FeRh$_{3}$Al$_{2}$ (P4/mmm) by BEEF-vdW → net magnetization 0.7 μB per atom
caesium magnesium bromide (P6$_{3}$/mmc), neutral interstitial Br, 30-atom cell, μ$_{i}$ = μ$_{i}$(pure element) by PBEsol → E$_{f}$ 1.2 eV
FePt$_{2}$Ga (I4/mmm), (100) facet, 5.8 Å thick film by r2SCAN (remark: doubtful: the run may have ended in a false, metastable or unconverged electronic or spin state) → specific surface energy 1.8 J/m^2
Ba3Cr2S6 (R-3c), N substituting for S, 1 in 24 by r2SCAN (remark: not the ground state) → unit-cell parameter a 11.87 Å, lattice constant c 12.96 Å, relative change in volume per atom 0.137 %
chalcopyrite CuBS$_{2}$, Hg replacing B, 1-in-10 replacement by HSE06 → calculated max. energy gap near E$_{F}$ 2.877 eV, calculated highest occupied to lowest unoccupied eigenvalue gap 0.000 eV; vs observed: CuBS2 (I-42d): optical gap = 3.61 eV (at an unstated temperature, by diffuse reflectance, on a powder)
NaMg$_{2}$AlSe$_{2}$S$_{2}$ (Fmm2) by vdW-DF2 (remark: doubtful: it relaxed to a cell whose proportions differ from the given one's by over 8%) → formation energy from the elements -1.5 eV per atom
CaPdIn$_{6}$ (P4/mmm) by optPBE-vdW → cell volume per atom 27 Å³/atom
HgZn$_{2}$S$_{2}$Te (Imm2) by Stillinger-Weber (force field) → cell volume per atom 24 Å³/atom